First-principles data

TaMoW2Co8 in P3m1, trigonal
functional: HISS+SOC
calculated VBM–CBM gap: 0.00 eV

C11H8BrN3O in P-1, triclinic, at 2 GPa
functional: PET-OMat-S+D3(BJ) (machine-learned potential)
volume: 9.4 Å^3/atom
experiment: C11H8BrN3O (P-1) at ambient pressure: volume = 10.68 Å³/atom (120 K, diffraction)

luzonite Cu3AsS4, -1.2% biaxial strain in the (100) plane
functional: DFT (PBEsol)
D(E) averaged from about 0.2 eV below to about 0.2 eV above EF: 0.157 states/eV per atom
elastic strain energy: 1.619 meV per atom
avg. in-plane stress (+ = tension): -1.157 GPa

CdSnAs2 (cadmium tin arsenide) in Ama2, orthorhombic, -0.75% biaxial strain in the (001) plane
functional: r2SCAN meta-GGA
D(E) averaged from about 0.4 eV below to about 0.4 eV above EF: 0.100 states/eV per atom
elastic strain energy: 0.739 meV per atom
avg. in-plane stress (+ = tension): -0.493 GPa

Hf3InO in Cmcm, orthorhombic, +1.5% biaxial strain in the (001) plane
functional: DFT (PBEsol)
D(E) averaged from about 0.2 eV below to about 0.2 eV above EF: 0.492 states/eV per atom
elastic strain energy: 5.801 meV per atom
avg. in-plane stress (+ = tension): 3.506 GPa

Ti5Ta in P-62m, hexagonal
functional: r2SCAN meta-GGA
a-axis length: 5.077 Å
lattice parameter c: 4.700 Å
crystal density: 6.653 g/cm^3
mean nearest-neighbour distance: 2.892 Å
minimum first-shell coordination distance d_min of Ta: 2.888 Å
largest Ta–ligand distance in the first coordination shell: 2.931 Å

MnPd3 in P63/mmc, hexagonal
functional: AM05+SOC
calculated VBM–CBM gap: 0.00 eV

fluorite-type silica
functional: r²SCAN-L
volume: 7.8 Å^3/atom
experiment: SiO2 (P3221): volume = 13.03 Å³/atom (diffraction)

BeZn3TeS3 in Ima2, orthorhombic
functional: LDA+U
volume: 18.7 Å^3/atom

TiVMo2O6 in R3, rhombohedral, +2% uniaxial strain along [0001], other dimensions held
functional: DFT (PBEsol)
remark: doubtful
calculated VBM–CBM gap: 0.00 eV

In2GaP2As in Cm, monoclinic
functional: DFT (PBEsol)
lowest zone-centre optic mode frequency (negative when imaginary): 57.79 1/cm

Ag6TaNbS8 in P-4m2, tetragonal
functional: DFT-LDA
calculated VBM–CBM gap: 1.68 eV

MnSn2O2Cl2 in C2/m, monoclinic, spins 120° spiral
functional: rev-vdW-DF2
net spin moment: 0.00 μB per atom

Y3O4At in P4/mmm
functional: r2SCAN meta-GGA
formation enthalpy: -3.48 eV per atom

TiS (titanium monosulfide) in P-6m2, hexagonal, at 16 GPa
functional: GW (G0W0 from PBE)
D(E) averaged from about 0.2 eV below to about 0.2 eV above EF: 0.121 states/eV per atom

Sc2VAsO8 in I-4, tetragonal, +1% uniaxial strain along [001]
functional: DFT (PBEsol)
average electron effective mass: 3.34 m₀

Pd8Ag in I4/mmm, tetragonal
functional: GFN1-xTB (tight binding)
lowest zone-centre optic mode frequency (negative when imaginary): -35.16 1/cm

Pt7Ni in Fm-3m, spins alternating (111) planes
functional: BEEF-vdW
remark: doubtful: it includes the strain energy of another functional's geometry
energy with respect to the ferromagnetically initialized state: -1.42 meV per Ni atom

MnPtTe in R3m, -1% uniaxial strain along [1-100]
functional: HSE06 hybrid DFT
calculated VBM–CBM gap: 0.00 eV

Cd3Dy in I4/mmm
functional: r2SCAN meta-GGA
D(E) averaged from about 0.4 eV below to about 0.4 eV above EF: 1.248 states/eV per atom

C4H10N2O4 in Pccn, orthorhombic
functional: r²SCAN+D3(BJ)
largest O–ligand distance in the first coordination shell: 1.267 Å

A15 Cr3Ru in Pm-3n, cubic
functional: HSE06 hybrid DFT
Poisson's ratio νH in the Hill approximation: 0.332
longitudinal wave speed cL in a polycrystal: 7.003 km/s
transverse sound velocity vt of the polycrystalline aggregate: 3.514 km/s
Debye temperature derived from elastic moduli: 514.0 K

Ni2Au3CuSn6 in P-31m, trigonal, P-31m order with 33% unlike pairs
functional: DFT (PBEsol)
D(E) averaged from about 0.4 eV below to about 0.4 eV above EF: 0.387 states/eV per atom
energy per atom referenced to the P-31m-ordered phase with 67% unlike pairs: 0.241 meV per atom

La6FeCoSn2 in I4mm, tetragonal
functional: optB86b-vdW
calculated VBM–CBM gap: 0.00 eV

HfZrSnSe6 in P3m1, trigonal
functional: DFT-LDA
D(E) averaged from about 0.2 eV below to about 0.2 eV above EF: 0.390 states/eV per atom

Li5HF4 in R-3m, rhombohedral, +4.5% biaxial strain in the (0001) plane, other dimensions held
functional: PET-MAD-S 1.6+D3(BJ) (machine-learned potential)
elastic strain energy: 15.68 meV per atom
avg. in-plane stress (+ = tension): 6.508 GPa

HfZrMo4O16 in C2, monoclinic, -1% biaxial strain in the (001) plane
functional: vdW-DF2
average electron effective mass: 1.68 m₀

Hf3AuN in Pm-3m, cubic, -1% biaxial strain in the (110) plane
functional: DFT (PBEsol)
D(E) averaged from about 0.2 eV below to about 0.2 eV above EF: 0.532 states/eV per atom
elastic strain energy: 3.334 meV per atom
avg. in-plane stress (+ = tension): -3.326 GPa

AlSc6InN8 in C2/m
functional: DFT (PBEsol)
hole effective mass (harmonic mean over directions): 0.355 m₀

CsCl-type PdAl, -0.5% uniaxial strain along [111]
functional: rMS-RPBEl
volume: 14.3 Å^3/atom

Cu3Ga2 in P-3m1, trigonal
functional: r2SCAN meta-GGA
formation enthalpy: -0.08 eV per atom

NaRuBiSbO6 in R3, +2.4% biaxial strain in the (0001) plane
functional: PBEsol+DMFT
largest local d moment surviving at long times in the paramagnet: 0.918 μB
instantaneous d-shell moment (maximum over sites): 1.398 μB